Simulation summary

[BLYP] tetragonal Ta3In (P4/mmm), (110) surface plane, 7.2 Å thick: electronic density of states near the Fermi level (within about 0.2 eV) = 1.053 states/eV per atom
[HSE06] monoclinic K2HSBr (P21/m), neutral Ne interstitial defect (Ne_i), 40-atom supercell: maximum host-atom displacement = 0.195 Å
[r2SCAN+SOC] tetragonal Au2Ag2SnBi (I4mm), neutral antisite Au on the Bi sublattice (AuBi), 30-atom supercell, referenced to the pure elements (remark: doubtful: it includes the strain energy of another functional's geometry): formation energy = 0.0 eV
[r2SCAN+D3(BJ)-ATM] hexagonal BaO (P63/mmc), (10-10) surface plane, 15.6 Å thick: E_vac − E_VBM = 2.9 eV; vs measured: BaO (Fm-3m): ionisation energy = 5 eV (photoemission threshold)
[rev-vdW-DF2] SnS2 (R-3m), W substituting for Sn (site 1 of 2), 1 in 12 (remark: doubtful): ΔE_sub = -0.3 eV
[rev-vdW-DF2] Hf3Zr3TiN7 (I4mm): electronic density of states near the Fermi level (within about 0.4 eV) = 0.348 states/eV per atom
[TM] triclinic SrAs2Se3S (P1): calculated bandgap = 1.1 eV
[WC] monoclinic BaSn3S4 (Pm), Al atom occupying a Sn lattice site (AlSn) (site 3 of 3), 1 in every 12 substituted (remark: doubtful): calculated max. energy gap near E_F = 0.276 eV
[r²SCAN] rhombohedral SrTiSb2 (R-3m), (11-20) surface plane, 4.1 Å thick: E_vac − E_VBM = 4.3 eV
[HSEsol] β-BiI (C2/m), neutral I vacancy (VI) (site 1 of 2), 24-atom supercell (remark: doubtful): calculated max. energy gap near E_F = 0.609 eV, calculated highest occupied to lowest unoccupied eigenvalue gap = 0.609 eV; vs measured: BiI (C2/m): band gap = 0.14 eV (ARPES on cleaved)
[HSE06] rhombohedral Co2Ni4Al9 (R3): electronic density of states near the Fermi level (within about 0.4 eV) = 0.300 states/eV per atom
[HSE06] trigonal NaLiZnTe2 (P3m1), Rb atom occupying a Na lattice site (RbNa), 1 in every 9 substituted: calculated max. energy gap near E_F = 1.736 eV, calculated highest occupied to lowest unoccupied eigenvalue gap = 1.736 eV
[optB88-vdW] tetragonal MgAg2SiS4 (I-42m): hole effective mass (harmonic mean over directions) = 1.079 m_0
[PBEsol] antiperovskite Ni3InN, Zn atom occupying an In lattice site (ZnIn), 1 in every 8 substituted: electronic density of states near the Fermi level (within about 0.4 eV) = 0.496 states/eV per atom
[HSE06] tetragonal MgTaIr2 (P4/mmm), neutral antisite Ta on the Ir sublattice (TaIr), 32-atom supercell: electronic density of states near the Fermi level (within about 0.4 eV) = 0.417 states/eV per atom
[PET-MAD-S 1.6 (machine-learned potential)] NbReS2Te2 (Imm2) (remark: without LO-TO splitting): highest Γ-point phonon frequency = 389 cm-1
[HSE06] orthorhombic Co8Fe3Ru3Ni2 (Fmm2) (remark: doubtful: it includes the strain energy of another functional's geometry): formation energy referenced to the P-4m2 phases of Co4Fe3Ni and Co4Ru3Ni = 46.79 meV atom⁻¹
[HISS] orthorhombic HfTiBi (Pnma): electronic density of states near the Fermi level (within about 0.4 eV) = 0.445 states/eV per atom
[HSEsol] rhombohedral Cu3TaS3Te (R3m), neutral O interstitial defect (O_i), 32-atom supercell: calculated max. energy gap near E_F = 2.305 eV, calculated highest occupied to lowest unoccupied eigenvalue gap = 2.305 eV
[rVV10] monoclinic Ta2Te3 (C2/m), two-dimensional (2D) nanosheet, thickness 1 layer: electronic density of states near the Fermi level (within about 0.2 eV) = 0.442 states/eV per atom
[r²SCAN] monoclinic CuGaW2O8 (C2/c), Zn atom occupying a Ga lattice site (ZnGa), 1 in every 4 substituted: total spin magnetic moment of the cell = 1 μB, largest atomic spin magnetic moment = 0.274 μB
[PBEsol] Pt8Sb (I4/mmm) (remark: without LO-TO splitting): highest Γ-point phonon frequency = 168 cm-1
[PBEsol+SOC] tetragonal SiS2 (I-42d), Fe substituting for Si, 1 in 8: total spin magnetic moment of the cell = 3.996 μB, largest atomic spin magnetic moment = 2.915 μB, largest absolute orbital contribution to an atom's magnetic moment = 0.030 μB
[r²SCAN] monoclinic Ca3Co4Ga2 (C2/m), (010) surface plane, 6.1 Å thick (remark: doubtful: it includes the strain energy of another functional's geometry): surface energy σ = 1.2 J m-2
[HSE06+D3] rhombohedral TiSnPtS6 (R3), two-dimensional (2D) nanosheet, thickness 1 layer (remark: doubtful): electron affinity (EA) = 5.3 eV
[mBEEF] LiLuTe2 (R-3m), (11-20) surface, 10.5 Å film: electron affinity (EA) = 3.7 eV
[r²SCAN] monoclinic Pd8CuIn2 (C2/m), (100) surface plane, 13.3 Å thick: average nearest-neighbor distance ⟨d_NN⟩ = 2.666 Å, geometric slab thickness excluding atomic radii = 12.30 Å, closest atom–atom distance = 2.607 Å
[optB88-vdW] rhombohedral CaZnSbH (R-3m), (11-20) surface plane, 10.8 Å thick: electron affinity (EA) = 3.0 eV
[r²SCAN] monoclinic ordered GaAs0.6Sb0.4 (Cm), neutral Ga vacancy (VGa) (next to 4 As), 30-atom supercell, referenced to the pure elements (remark: doubtful): formation energy = 3.3 eV
[HSE06] Ta4CoRu7Al4 (P-43m): net magnetization = 0.1 μB/atom
[LDA] tetragonal ZrRh5Al4 (P4/mmm), (101) surface plane, 8.7 Å thick: vacuum work function = 4.2 eV
[r2SCAN+D3(BJ)] monoclinic AgNCO (P21/m), Ge atom occupying an O lattice site (GeO), 1 in every 8 substituted (remark: doubtful: the result may have an error that comes from the set-up or the analysis): largest atomic spin magnetic moment = 0.209 μB